We ran HSE06 on FeBe3 in #123 (+0.8% strain applied along the [110] axis) (remark: not the ground state; doubtful: it relaxed to a cell whose proportions differ from the given one's by over 8%) and found that its theoretical electronic band gap is 0.00 eV.
We ran HSE06 on SnGeSeTe in #160 and found that its theoretical electronic band gap is 0.65 eV.
We ran SOGGA11 on Fe6SnSi in #123 and found that its theoretical electronic band gap is 0.00 eV.
We ran HISS on IrAgSn4 in #123 and found that its theoretical electronic band gap is 0.00 eV.
When ScNbO4 (scandium niobate) in #12 ((001)-plane biaxial strain: +1.6%) is calculated with HSE06, the theoretical electronic band gap is 4.82 eV. Experimentally, unstrained ScNbO4 (monoclinic wolframite-type, P2/c) has a band gap of 4.8 eV (powder, UV-vis diffuse reflectance).
When FePd2Cu in P4/mmm (+1.5% uniaxial strain along [001]) is calculated with HSE06, the theoretical electronic band gap is 0.00 eV.
We ran PBEsol on Y2SnS in R-3m (on the lattice of Y2GeS) and found that its theoretical electronic band gap is 0.00 eV.
We ran r2SCAN on BaTiP2O8 in P-3m1 and found that its theoretical electronic band gap is 2.83 eV. In the lab, BaTiP2O8 (phase not stated) shows a band gap of 3.8 eV (298 K).
When AgHg2ScSe3S in #8 is calculated with GW (G0W0 from r2SCAN), the theoretical electronic band gap is 1.53 eV.
We ran HSEsol on Pt3TeSSe4 in #156 ((0001)-plane biaxial strain: +2%) and found that its theoretical electronic band gap is 0.00 eV.
When ZrSnPt3Se10 in P3m1 is calculated with HSE06+D3(BJ), the theoretical electronic band gap is 0.00 eV.
We ran HSE06 on SnSiC3 in #166 (lattice parameters set to GeSiC3 values) and found that its theoretical electronic band gap is 0.00 eV.
We ran r2SCAN+rVV10 on Ba2LaRuO6 in #148 ((0001)-plane biaxial strain: +0.75%) (remark: not the ground state) and found that its theoretical electronic band gap is 0.96 eV.
When r-BN in R3m (at 2 GPa) is calculated with MN12-SX, the theoretical electronic band gap is 5.31 eV. Experiment gives BN (3-layer polytype, R3m) at ambient pressure an optical gap of 5.95 eV (8 K, micro-photoluminescence).
We ran HISS on Ta3Nb3Ru2 in I4mm and found that its theoretical electronic band gap is 0.00 eV.
When B2 ZnMn in #221 is calculated with r2SCAN+SOC, the theoretical electronic band gap is 0.00 eV.